First-principles data

LaTaO4 [Cmc21], +3% uniaxial strain along [100] | r²SCAN | atomic volume: 14 Å^3/atom [measured: unstrained LaTaO4 (Cmc21): volume 13.72 Å³/atom (diffraction)]
Ba2BiBr [No. 166], -2% biaxial strain parallel to (0001) | r²SCAN | atomic volume: 43 Å^3/atom